Simulation summary

| compound | space group | case | functional | remark | maximum zone-center phonon frequency (no LO-TO splitting) [1/cm] | experiment |
|---|---|---|---|---|---|---|
| KNaSr₂Br₆ | R3 | - | hybrid DFT (HSE06) | without LO-TO splitting | 142 | - |
| Cu₂TeBr₆ | R3̄ | [11̄00] axis strained uniaxially by +1.2% | HSE06+D3 | without LO-TO splitting | 192 | - |
| InAl3PSb3 | R3m | -2% uniaxial strain along [11-20] | hybrid DFT (HSE06) | without LO-TO splitting | 428 | - |
| CaLu2AlO | P4/mmm | - | HSE12s | without LO-TO splitting | 414 | - |
| CdSn₃O₄ | Amm2 | - | HSE06+D3(BJ) | without LO-TO splitting | 554 | - |
| TiNbV₂N₄ | P3m1 | - | PET-OMat-S (machine-learned potential) | without LO-TO splitting | 695 | - |
| YTi₃ | Cmcm | - | PET-OMat-S (machine-learned potential) | without LO-TO splitting | 228 | - |
| Ba₂MgF₆ | I4/mmm | (001)-plane biaxial strain: -0.75% | DFT (r2SCAN) | without LO-TO splitting | 543 | - |
| SrCaIr₂Fe₂Sn₄ | C222 | - | DFT (PBEsol) | not the ground state; without LO-TO splitting | 223 | - |
| CrB₃ | R3̄m | - | DFT (PBEsol) | without LO-TO splitting | 1007 | - |
| GeSi₄C₄Sn | P3m1 | - | DFT (PBEsol) | without LO-TO splitting | 851 | - |
| ordered Ge₀.₃Si₀.₇ | R3m | +1.5% equibiaxial strain in (0001), other strain components zero | Tersoff (force field) | without LO-TO splitting | 505 | Ge0.3Si0.7 (alloy, Fd-3m): highest zone-centre phonon = 499 cm⁻¹ (film, Raman) |